r2SCAN+SOC gives ZrW<sub>2</sub> (space group #194) a volume of 19 Å³/atom. Experiment gives ZrW2 (Fd-3m) a volume of 18.36 Å³/atom (diffraction).

PET-OMat-S (machine-learned potential) predicts that Ti<sub>3</sub>MoCu<sub>2</sub> (space group #123) has a volume of 15 Å³/atom.

LDA predicts that K<sub>2</sub>OsO<sub>2</sub>F<sub>4</sub> (space group #12) has a volume of 13 Å³/atom.

rev-vdW-DF2 predicts that Te<sub>6</sub>As<sub>3</sub>P<sub>5</sub> (space group #6) has a volume of 24 Å³/atom.

PBEsol gives Nb<sub>5</sub>Cu (space group #10) a volume of 17 Å³/atom.

r2SCAN gives Po (space group R-3m) (remark: doubtful) a volume of 37 Å³/atom. In experiments on it, the volume is 36.61 Å³/atom (diffraction).

HSE06 predicts that Gd<sub>2</sub>Ni<sub>8</sub>SiGe (space group #71) has a volume of 14 Å³/atom.

WC gives Au<sub>5</sub>Sn (space group #12) a volume of 18 Å³/atom. When Au5Sn (R32) is measured, the volume is 17.88 Å³/atom (diffraction).

PBEsol gives Ag<sub>2</sub>GeS<sub>3</sub> (space group #44) a volume of 22 Å³/atom. Measurements on Ag2GeS3 (Cmc21) find a volume of 22.06 Å³/atom (diffraction).

r2SCAN+D3(BJ) predicts that Sr2Ta2O7 (space group C2/m) has a volume of 18 Å³/atom. In experiments on Sr2Ta2O7 (Cmc21), the volume is 13.84 Å³/atom (diffraction).

MACE-MPA-0 (machine-learned potential) predicts that Ba<sub>2</sub>AgAuO<sub>4</sub> (space group #123) has a volume of 19 Å³/atom.

PBEsol predicts that CaCu<sub>3</sub>PdZn<sub>2</sub> (space group #42) has a volume of 15 Å³/atom.